Calculated properties

Task: estimate the DFT (LDA) result for Ca3PCl3 [Pm-3m].
Answer: atomic volume 24.2 A^3/atom
Experiment gives it a volume of 26.22 Å³/atom (diffraction).

Task: estimate the optB88-vdW result for C15 TaV₂ [Fd3̄m] (remark: without LO-TO splitting).
Answer: highest Γ-point phonon frequency 360 cm-1

Q: What does DFT (r2SCAN) give for hexagonal Co₆ZnGaGe₄ [P6/mmm] (remark: doubtful)?
A: The E_form is -0.08 eV/atom.

Q: What does DFT-PBEsol give for tetragonal HfTiN₂S [I4mm] (remark: doubtful)?
A: The static dielectric constant ε0 is 34.1.

Q: What does DFT (r2SCAN) give for rhombohedral Ca₂Ir₃Si [R3̄m]?
A: The ρph(300 K) in the ab plane is 89.97 micro-ohm cm, the phonon-limited resistivity along the c axis at 300 K is 51.13 micro-ohm cm, the λep is 1.072 and the electron mean free path λ (300 K) is 2.809 nm.

Q: What does DFT (r2SCAN) give for KNaSb2O4 [C2]?
A: The mass per unit volume is 4.212 g cm⁻³, the mean NN distance is 2.100 Å, the cell parameter a is 7.533 Å, the b is 8.780 Å, the cell parameter along the c axis is 5.526 Å and the conventional-cell β is 127.1 degrees.

Task: estimate the DFT (r2SCAN) result for TiRu2 [P-6m2].
Answer: density of states within about 0.2 eV of the Fermi energy 1.141 states/eV per atom, direction-averaged Drude plasma frequency 4.718 eV, unscreened plasma energy in the basal plane 5.482 eV, c-axis unscreened plasma energy 2.587 eV, directionally averaged resistivity–mean free path product 9.277 10⁻¹⁶ Ω m² and bulk resistivity × MFP, basal plane 7.553 10⁻¹⁶ Ω m²

Q: What does DFT-PBEsol give for Ca3SnSe4 [Pm-3m] (remark: doubtful: the gap is so narrow that the bands may be inverted)?
A: The mh* (harmonic average over directions) is 0.024 mₑ.

Q: What does DFT-PBEsol give for monoclinic Rh₃Cu₆InSn₂ [C2/m]?
A: The incompressibility is 170 GPa.

Task: estimate the HSEsol result for CaCu2SiTe4 [I-42m] (remark: doubtful: the cell is unstable against strain in DFT).
Answer: C44 10.03 GPa, Hill-averaged Poisson ratio 0.403, longitudinal acoustic velocity (polycrystalline average) 3.416 km s⁻¹, transverse wave speed cT in a polycrystalline solid 1.375 km s⁻¹ and Debye temperature from elastic wave velocities 151.3 K

Task: estimate the DFT (LDA) result for cubic Nb₆RuIr [Pm3̄].
Answer: longitudinal acoustic velocity (polycrystalline average) 5.858 km s⁻¹, transverse wave speed cT in a polycrystalline solid 3.009 km s⁻¹ and Debye temperature from elastic wave velocities 396.1 K

Q: What does BLYP give for cubic AlVO₄ [F4̄3m]?
A: The incompressibility is 92 GPa.